Computed values

* sodium iron cobalt arsenide (NaFeCoAs2) (P21/m): DFT-PBE largest atom-resolved magnetic moment 1.70 μB, magnetic polarization J 0.00 T, modulus of the electron spin polarization P(E_F) 0.0 %, energy change from FM to the most stable non-FM ordering -34 meV per magnetic atom
* IrPTe (P213): DFT-r2SCAN ρ_calc 10.45 g/cm^3, E_compound − E_competing phases 7 meV atom⁻¹, atomization energy per atom 4.84 eV atom⁻¹
* Li3Sr4As3F2 (R3m): DFT-r2SCAN net spin moment 0.00 μB/atom
* lithium zinc iridium oxide (Li4ZnIrO6) (C2): DFT-r2SCAN largest atom-resolved magnetic moment 1.13 μB, magnetic polarization J 0.00 T, energy change from FM to the most stable non-FM ordering -49.9 meV per magnetic atom
* lithium tungsten oxide (Fd-3m): DFT-r2SCAN ρ_calc 5.78 g/cm^3, E_compound − E_competing phases 19 meV atom⁻¹, atomization energy per atom 5.62 eV atom⁻¹
* cesium lithium scandium bromide (Cs2LiScBr6) (Fm-3m), compare: structure: RPBE against the same structure E − E_ref (RPBE, ref: lower-energy structure in the trial report) 23 meV atom⁻¹
* CsAlSiO4 (P63): r2SCAN+rVV10 net spin moment 0.00 μB/atom
* actinium titanium molybdenum oxide (Ac2TiMoO6) (P21/c): r2SCAN+U ρ_calc 8.46 g/cm^3, E_compound − E_competing phases 61 meV atom⁻¹
* Hg2Pt3O8 (C2/m), no spin: DFT-r2SCAN ΔH_f -0.47 eV atom⁻¹
* CuPt-ordered Ga2AsP: DFT-HSE06 theoretical smallest valence-to-conduction band separation at the same k-point 1.86 eV; vs measured: GaP0.5As0.5 (alloy, F-43m): smallest direct gap 2.04 eV (polycrystal, 1e+17 carriers per cm³, 300 K, electroreflectance)
* potassium ozonide (I4/mcm): DFT-PBEsol V/N 16.5 Å3/atom; vs measured: volume 16.64 Å³/atom (253 K, diffraction)
* Bi2SeS2 (P-3m1): DD-RSH-CAM with spin-orbit coupling theoretical E_g 0.99 eV